Simulation summary

GFN1-xTB (tight binding) gives In3GaN4 (Pm) a B_0 of 82 GPa.
In the lab, BN (F-43m) shows a bulk modulus of 377 GPa (synchrotron powder diffraction in a diamond anvil cell to 66 GPa). LDA gives BN (P-6m2) a B_0 of 140 GPa.
LDA gives trigonal ordered Zn0.5Cd0.5Se0.5Te0.5 (#156) a B_0 of 55 GPa.
PET-OMat-S (machine-learned potential) predicts that AuPdCo2Ge4 (Pm) has a B_0 of 127 GPa.